First-principles data

Within r2SCAN, TiCrC (space group R3m) is found to have a unit cell dimension a of 2.974 angstrom, a length of lattice vector c of 13.25 angstrom, a ρ of 5.492 g/cm^3, a ⟨dNN⟩ of 2.000 angstrom and a closest atom–atom distance of 1.940 angstrom.
Within HSE06, a (112̄0)-oriented surface of LaAg₂Sn (space group P6₃/mmc, no. 194) (11.9 Å film) (remark: doubtful: it includes the strain energy of another functional's geometry) is found to have a surface formation energy of 0.9 J/m2.
Ge₈Ru₂AsP₇ (space group P1, no. 1) (middle pair) was studied in HSE06, where its theoretical largest eigenvalue gap in the neighborhood of the Fermi level equals 1.887 eV and its theoretical highest occupied to lowest unoccupied eigenvalue gap equals 1.887 eV.
A (101)-oriented surface of U₂BiN₂ (space group I4/mmm, no. 139) (11.0 Å film) was studied in LDA, where its magnetic moment per atom equals 0.6 Bohr magnetons per atom.
A (010)-oriented surface of Pb₄SnSe₄Te (space group Cm, no. 8) (4.3 Å film) was studied in HSE06, where its theoretical band-gap energy equals 1.8 eV. In experiments on bulk Pb4SnSe4Te (alloy, Fm-3m), the band gap is 0.14 eV (300 K, handbook value).
Within PBEsol, a carbon atom occupying an oxygen lattice site in ceria (CeO₂) (space group Fm3̄m, no. 225) (1 in 32) is found to have a unit cell dimension a of 5.411 angstrom, an average bond length at the dopant site (4 nearest neighbors) of 2.427 angstrom and a ΔV/V (per-atom volumes) of 0.705 %.
A neutral phosphorus vacancy in Sr₄SbP₂ (space group I4̄2d, no. 122) (28-atom cell) was studied in r2SCAN, where its mean density of states in a window of roughly ±0.4 eV centred on EF equals 0.463 states/eV per atom.
HfNiAuAl (space group P3̄m1, no. 164) was studied in MS-PBEl, where its mean density of states in a window of roughly ±0.4 eV centred on EF equals 0.439 states/eV per atom.
A (001)-oriented surface of WMo₂Si₆ (space group Fmmm, no. 69) (13.6 Å film) was studied in SG4, where its mean density of states in a window of roughly ±0.2 eV centred on EF equals 0.366 states/eV per atom.
Ca₈Pd₃Au₃Zn₂ (space group Fmm2, no. 42) was studied in r2SCAN, where its average volume per atom equals 25 Å^3/atom.
MgCd₂HgSeTe₃ (space group P1, no. 1) was studied in PET-MAD-S 1.6+D3(BJ) (machine-learned potential), where its B0 equals 41 GPa.
Within r²SCAN+rVV10, a scandium atom occupying a titanium lattice site in TiTaCo₃Cu (space group R3m, no. 160) (1 in 4) is found to have a mean density of states in a window of roughly ±0.4 eV centred on EF of 1.214 states/eV per atom.
Within PBEsol, Zr2HfTaC2N2 (space group C2/m) is found to have an average volume per atom of 12 Å^3/atom.
Cu substituting for Bi in SrBi2O6 (space group P-31m) (1 in 6) was studied in r2SCAN, where its ΔE_sub equals 3.8 eV.
A neutral yttrium vacancy in YNi₂Zn₃ (space group P6/mmm, no. 191) (36-atom cell) was studied in r2SCAN, where its mean density of states in a window of roughly ±0.4 eV centred on EF equals 0.552 states/eV per atom.
Within MACE-MPA-0+D3(BJ) (machine-learned potential), BaInTaO₅ (space group C2/c, no. 15) is found to have a lowest zone-centre optic mode frequency (negative when imaginary) of 43.07 cm⁻¹.
Within HSE06, Ba₃Ru₂O₈ (space group R3̄m, no. 166) is found to have a maximum spin magnetic moment on a single atom of 0.600 μB.
A (112̄0)-oriented surface of CoPdNi₂ (space group P6̄m2, no. 187) (6.4 Å film) was studied in EAM (force field), where its surface formation energy equals 1.9 J/m2.
Within rev-vdW-DF2, a neutral platinum vacancy (site 3 of 4) in Sc₂TiPt₉ (space group P4/mmm, no. 123) (24-atom cell, from the pure elements) (remark: doubtful: it includes the strain energy of another functional's geometry) is found to have a formation energy of 2.3 eV.
Within HSE06, Zr₂Ag₂In₃Sn (space group Fmmm, no. 69) is found to have a theoretical band-gap energy of 0.0 eV.
Within PBEsol, a neutral arsenic vacancy in BaMnAs₂O₈ (space group C2/m, no. 12) (36-atom cell) (remark: not the ground state; doubtful) is found to have a theoretical largest eigenvalue gap in the neighborhood of the Fermi level of 0.560 eV.
Within PET-OMat-S (machine-learned potential), Co₂NiPt₇Pd₂ (space group I4mm, no. 107) is found to have a B0 of 198 GPa.
Within PBEsol, a chromium atom occupying a tungsten lattice site (site 3 of 3) in Ta₆W₅Al (space group C2/m, no. 12) (1 in 10) is found to have a ΔE_sub of 0.4 eV.
A (001)-oriented surface of calcium metavanadate (space group C2/c, no. 15) (8.3 Å film) was studied in HSE06, where its IP equals 7.9 eV.
An oxygen atom occupying a nitrogen lattice site (site 2 of 5) in Hf₃Ti₄C₂N₅ (space group R3m, no. 160) (20% O) was studied in PBEsol (remark: doubtful: the average over energy may be far from the value at the Fermi level itself, and can even change the other way), where its mean density of states in a window of roughly ±0.4 eV centred on EF equals 0.357 states/eV per atom.
A thin (010)-oriented layer of Ca₂Pt₂Cd (about 9 Å thick, with Au for the outermost Pt) was studied in PBEsol (remark: doubtful), where its mean density of states in a window of roughly ±0.2 eV centred on EF equals 0.505 states/eV per atom.
SiTe2 (space group C2/c) was studied in rev-vdW-DF2, where its average volume per atom equals 33 Å^3/atom.
A selenium atom occupying a sulfur lattice site in CsCu₃S₂ (space group P3̄m1, no. 164) (1 in 12) was studied in HSE06, where its ΔE_sub equals 0.2 eV.
Within TM, Zn₂AlNO₂ (space group Cmc2₁, no. 36) is found to have a theoretical band-gap energy of 1.8 eV.
A nickel atom occupying an iridium lattice site in a sheet of IrSF (1 in 12) was studied in HSE06, where its theoretical largest eigenvalue gap in the neighborhood of the Fermi level equals 1.834 eV, its total magnetization of the cell equals 1 μB and its maximum spin magnetic moment on a single atom equals 1.444 μB.
CrB-type vanadium monoboride (space group Cmcm, no. 63) was studied in r2SCAN, where its average volume per atom equals 9 Å^3/atom. Experimentally, it has a volume of 9.43 Å³/atom (diffraction).
Al₃B₂As₅ (space group Imm2, no. 44) was studied in r2SCAN, where its average volume per atom equals 19 Å^3/atom.